Calculated properties

Calculations on Nb substituting for W (site 1 of 2) in WSiC2 in P3m1 (1 in 8) with PBEsol yield a N(E) within ~0.4 eV of E_F of 0.328 states/eV per atom. Calculations on yttrium monoaluminate (YAlO3) in R-3c, rhombohedral with r²SCAN yield a ΔH_f of -3.62 eV per atom. Experiment gives YAlO3 (perovskite, Pnma) a formation enthalpy of -1813.4 kJ/mol (298 K). Calculations on ordered InP0.8Sb0.2 in R3m, rhombohedral with PBEsol (remark: without LO-TO splitting) yield a highest-frequency Γ mode without LO–TO splitting of 319 cm^-1. Calculations on Sc2AlN3 in I4/mmm, tetragonal with r2SCANh yield a calculated minimum direct band gap of 1.461 eV. With BLYP, we obtain for the (001) facet of theta-aluminum(III) oxide in C2/m, monoclinic (5.5 Å thick) a calculated energy band gap of 3.05 eV. Experiment gives bulk Al2O3 (θ, C2/m) a band gap of 7.4 eV. Calculations on the (11-20) facet of wurtzite indium monoantimonide (4.6 Å thick) with WC yield a calculated energy band gap of 1.45 eV. In the lab, bulk InSb (F-43m) shows a band gap of 0.16 eV. Calculations on ordered AlP0.6Sb0.4 in I-4m2, tetragonal with HSEsol yield a calculated max. energy gap near E_F of 1.536 eV and a calculated HOMO-LUMO gap of 1.536 eV. With r²SCAN, we obtain for the (11-20) facet of Y2ScAlO6 in P-6m2, hexagonal (5.3 Å thick) an ionisation energy of 5.05 eV. With Tersoff (force field), we obtain for ordered Si0.125Ge0.875 in P-43m, cubic a volume of 22.3 Å^3/atom. With PBE, we obtain for a neutral vacancy on the selenium sublattice (5-fold site) in Nb2Se3 in P-1, triclinic (supercell size: 30 atoms, chemical potential limit: Se-rich) a formation energy of 3.10 eV. Calculations on ordered Sn0.25Si0.75 in P3m1, trigonal with PBEsol yield a unit-cell edge length a of 4.015 Å, a cell length c of 6.672 Å, a calculated density of 3.619 g cm⁻³, a mean NN distance of 2.418 Å and an average distance between Si and its 4 nearest neighbours of 2.454 Å. With PBEsol, we obtain for a substitutional silver impurity at the nickel site (site 4 of 6) in ordered NiGe0.125Si0.875 in Cm, monoclinic (doped with 12.5% silver) a N(E) within ~0.4 eV of E_F of 0.317 states/eV per atom. With r²SCAN, we obtain for Al2SbAs in P-4m2 a K_0 of 65 GPa. With RPBE, we obtain for a substitutional calcium impurity at the scandium site in LuScSi2O7 in C2, monoclinic (on 1 of 4 sublattice sites) a total spin moment m_s of the cell of 0.998 μB and a largest local spin magnetic moment μ_spin of 0.121 μB. With PBE, we obtain for a substitutional boron atom in a sheet of carbon (C) (doped with 3.12% boron) (remark: doubtful: the moment doesn't fit the electron count, so bands are partly filled on this k-mesh) a total spin moment m_s of the cell of 0.556 μB and a largest local spin magnetic moment μ_spin of 0.018 μB. Calculations on ordered Ta0.5Nb0.5As0.5P0.5 in Imm2, orthorhombic with LDA yield a N(E) within ~0.2 eV of E_F of 0.150 states/eV per atom and an avg. Fermi velocity v_F of 3.439 10⁵ m/s. With PBEsol, we obtain for bismuth monoselenide (BiSe) in Fm-3m, cubic a unit-cell edge length a of 6.058 Å, a calculated density of 8.601 g cm⁻³, a mean NN distance of 3.029 Å and an average distance between Bi and its 6 nearest neighbours of 3.029 Å. Experimentally, it has a = 5.99 Å (halite, 298 K). Experimentally, BiSe (P-3m1) has a density of 7.98 g/cm³. Calculations on a substitutional carbon impurity at the nitrogen site (next to 6 Al) in Sc4Al3N7 in Immm, orthorhombic (doped with 14.3% carbon) with PBE (remark: doubtful) yield a total spin moment m_s of the cell of 0.259 μB and a largest local spin magnetic moment μ_spin of 0.112 μB. With PBEsol, we obtain for LiSrAl2InP4 in P-42m, tetragonal a hole eff. mass (directional harmonic avg.) of 1.446 m_e. Calculations on a neutral selenium-on-manganese antisite in manganese monoselenide (MnSe) in C2/m, monoclinic ((11-20)-oriented, in-plane biaxial strain of +2%, supercell size 36 atoms) with PBEsol (remark: doubtful) yield a total spin moment m_s of the cell of 3 μB. With PBE0@PBE, we obtain for the (0001) facet of GaInO3 in R-3, rhombohedral (14.1 Å thick) an E_vac − E_CBM of 3.79 eV. With SevenNet-0 (machine-learned potential), we obtain for the (11-20) facet of manganese diboride (MnB2) in P6/mmm, hexagonal (4.5 Å thick) (remark: not the ground state) an E_surf of 2.10 J/m^2. Calculations on a substitutional boron impurity at the carbon site (site 2 of 2) in Si2CGe in P3m1, trigonal (doped with 25% boron) with PBE yield a N(E) within ~0.4 eV of E_F of 0.153 states/eV per atom. With PBE+D3(BJ), we obtain for a sheet of NbMoS4 in Cm (1 layer) an energy of cleavage of 0.59 J/m^2. With PBE, we obtain for MoGeSi in I4mm, tetragonal a stiffness matrix element C33 of 385.6 GPa, a stiffness matrix element C44 of 162.7 GPa, a Poisson's ratio (Voigt–Reuss–Hill average) of 0.175, a polycrystalline P-wave velocity of 7.109 km/s, a transverse elastic wave velocity in the polycrystal of 4.460 km/s and a Debye temperature from elastic constants of 600.3 K. With PBE+D3(BJ), we obtain for a sheet of Fe2AsCl in P4mm, tetragonal (layer count 3) a magnetization M of 1.18 μB/atom. With PBEsol, we obtain for ordered Mg0.5Cd0.5GeO3 in R3, rhombohedral an average electron effective mass of 0.26 m_e. Calculations on ZrTaN2 in P-6m2 with PBE yield a volume of 11.3 Å^3/atom. With LDA, we obtain for a substitutional indium impurity at the cadmium site in CdZn5STe5 in P3m1, trigonal (on 1 of 4 sublattice sites) (remark: doubtful: the moment doesn't fit the electron count, so bands are partly filled on this k-mesh) a calculated max. energy gap near E_F of 0.234 eV and a calculated HOMO-LUMO gap of 0.000 eV. With PBEsol, we obtain for the (11-20) facet of ordered Cd0.4Zn0.6S0.8Se0.2 in R3m, rhombohedral (7.9 Å thick) a mean NN distance of 2.347 Å, a slab thickness between the outermost nuclei of 6.681 Å and a minimum interatomic distance of 2.250 Å. With revPBE, we obtain for the (11-20) facet of Ag3In in P-6m2, hexagonal (9.2 Å thick) an E_surf of 0.54 J/m^2. With vdW-DF-C09, we obtain for a substitutional antimony impurity at the selenium site (next to 3 Hg and 1 Zn) in ordered Hg0.5Zn0.5Se in P3m1, trigonal (on 1 of 16 sublattice sites) (remark: doubtful: it includes the strain energy of another functional's geometry) a substitution energy of 1.39 eV.